Br6K2S in Fm-3m, No. 225 was studied in PBEsol, where its VRH shear modulus G equals 7.73 GPa, its Young's modulus E in the Hill approximation equals 19.96 GPa, its c11 equals 22.90 GPa, its c12 equals 12.53 GPa, its c44 equals 10.09 GPa and its highest Γ-point phonon frequency of the simulation cell equals 312.9 cm^-1.
Within PBEsol, AsAu2Cs4P in Amm2, No. 38 is found to have a VRH shear modulus G of 6.26 GPa, a Young's modulus E in the Hill approximation of 16.89 GPa, an alloy formation enthalpy from the Cmcm parent compounds Cs2AuAs and Cs2AuP of -0.128 meV atom⁻¹, a Poisson's ratio from the Hill-averaged bulk and shear moduli of 0.348, an aggregate compressional wave velocity VP of 2.067 km/s and a vt (polycrystal) of 0.998 km/s.
RuTa5 in Cmmm, No. 65 was studied in PET-MAD-S 1.6 (machine-learned potential), where its VRH shear modulus G equals 73.43 GPa, its Young's modulus E in the Hill approximation equals 192.1 GPa, its Poisson's ratio from the Hill-averaged bulk and shear moduli equals 0.308, its aggregate compressional wave velocity VP equals 4.039 km/s, its vt (polycrystal) equals 2.127 km/s and its Debye characteristic temperature from elastic data equals 274.6 K.
Within SevenNet-0 (machine-learned potential), Y2Hf2N3 in C2/m is found to have a VRH shear modulus G of 64.62 GPa, a Young's modulus E in the Hill approximation of 171.3 GPa, a Poisson's ratio from the Hill-averaged bulk and shear moduli of 0.326, an aggregate compressional wave velocity VP of 5.294 km/s, a vt (polycrystal) of 2.691 km/s and a Debye characteristic temperature from elastic data of 361.4 K.
Within Stillinger-Weber (force field), Cd2SSe4TeZn4 in Cm, No. 8 is found to have a VRH shear modulus G of 34.11 GPa, a Young's modulus E in the Hill approximation of 87.75 GPa, a highest Γ-point phonon frequency of the simulation cell of 410.3 cm^-1, an alloy formation enthalpy from the Cm parent compounds Cd2Zn4STe5 and Cd2Zn4SSe5 of 6.604 meV atom⁻¹, a Poisson's ratio from the Hill-averaged bulk and shear moduli of 0.286 and an aggregate compressional wave velocity VP of 4.615 km/s.
Within PET-MAD-S 1.6 (machine-learned potential), Sc4SnSe2S in Imma is found to have a VRH shear modulus G of 39.43 GPa, a Young's modulus E in the Hill approximation of 99.82 GPa, a highest Γ-point phonon frequency of the simulation cell of 265.0 cm^-1, an alloy formation enthalpy from the Cmmm parent compounds Sc4SnSe3 and Sc4SnS3 of 17.02 meV atom⁻¹, a Poisson's ratio from the Hill-averaged bulk and shear moduli of 0.266 and an aggregate compressional wave velocity VP of 5.080 km/s.
Within PET-OMat-S (machine-learned potential), Cu2GeSe3TeZn in Amm2, No. 38 is found to have a VRH shear modulus G of 24.67 GPa, a Young's modulus E in the Hill approximation of 64.50 GPa, a highest Γ-point phonon frequency of the simulation cell of 246.8 cm^-1, a Poisson's ratio from the Hill-averaged bulk and shear moduli of 0.307, an aggregate compressional wave velocity VP of 4.027 km/s and a vt (polycrystal) of 2.124 km/s.
Within PET-OMAD-S (machine-learned potential), BaCa4Zn in P4/mmm, No. 123 is found to have a VRH shear modulus G of 11.11 GPa, a Young's modulus E in the Hill approximation of 27.67 GPa, a c11 of 38.82 GPa, a c12 of 4.00 GPa, a c13 of 12.45 GPa and a c33 of 27.44 GPa.
Within PET-MAD-S 1.6 (machine-learned potential), Cd6SSe4Te in C2 is found to have a VRH shear modulus G of 14.58 GPa, a Young's modulus E in the Hill approximation of 39.66 GPa, a Poisson's ratio from the Hill-averaged bulk and shear moduli of 0.360, an aggregate compressional wave velocity VP of 3.498 km/s, a vt (polycrystal) of 1.636 km/s and a Debye characteristic temperature from elastic data of 178.1 K.
Within PET-OMat-S (machine-learned potential), Sc3SiTe2 in C2/m, No. 12 is found to have a VRH shear modulus G of 37.76 GPa, a Young's modulus E in the Hill approximation of 94.88 GPa, a Poisson's ratio from the Hill-averaged bulk and shear moduli of 0.256, an aggregate compressional wave velocity VP of 4.889 km/s, a vt (polycrystal) of 2.799 km/s and a Debye characteristic temperature from elastic data of 320.9 K.
Within SevenNet-l3i5 (machine-learned potential), OPdSc3 in I4/mcm, No. 140 is found to have a VRH shear modulus G of 30.81 GPa, a Young's modulus E in the Hill approximation of 82.99 GPa, a c11 of 145.2 GPa, a c12 of 58.49 GPa, a c13 of 71.86 GPa and a c33 of 119.8 GPa.
Cr3Hf2W in R-3m, No. 166 was studied in MACE-MPA-0 (machine-learned potential), where its VRH shear modulus G equals 81.11 GPa, its Young's modulus E in the Hill approximation equals 216.8 GPa, its c11 equals 316.9 GPa, its c12 equals 153.7 GPa, its c13 equals 168.1 GPa and its c33 equals 392.5 GPa.
GaH6Na3 in Fm-3m, No. 225 was studied in PBEsol, where its VRH shear modulus G equals 8.28 GPa, its Young's modulus E in the Hill approximation equals 22.82 GPa, its c11 equals 45.12 GPa, its c12 equals 24.37 GPa, its c44 equals 7.11 GPa and its highest Γ-point phonon frequency of the simulation cell equals 1640 cm^-1.
Within HSE06, galaxite (manganese(II) aluminate) (remark: not the ground state) is found to have a VRH shear modulus G of 85.86 GPa, a Young's modulus E in the Hill approximation of 225.6 GPa, a c11 of 272.5 GPa, a c44 of 118.7 GPa, a largest atomic spin magnetic moment of 4.519 μB and a vt (polycrystal) of 4.541 km/s. In the lab, it shows a shear modulus of 88.7 GPa (single crystal, Brillouin scattering), a C11 of 271.3 GPa (single crystal, Brillouin scattering), a C44 of 124.9 GPa (single crystal, Brillouin scattering) and an ordered moment of 3.91 μB (cubic, for Mn, 4.2 K).
BaPRuZn in P4/nmm, No. 129 was studied in PET-OMAD-S (machine-learned potential), where its VRH shear modulus G equals 20.30 GPa, its Young's modulus E in the Hill approximation equals 53.62 GPa, its c11 equals 116.1 GPa, its c12 equals 35.59 GPa, its c13 equals 27.38 GPa and its c33 equals 60.48 GPa.
Ag2BaGa2Mg2 in R-3m, No. 166 was studied in PET-OMat-S (machine-learned potential), where its VRH shear modulus G equals 18.91 GPa, its Young's modulus E in the Hill approximation equals 49.49 GPa, its c11 equals 89.21 GPa, its c12 equals 43.71 GPa, its c13 equals 19.67 GPa and its c33 equals 59.36 GPa.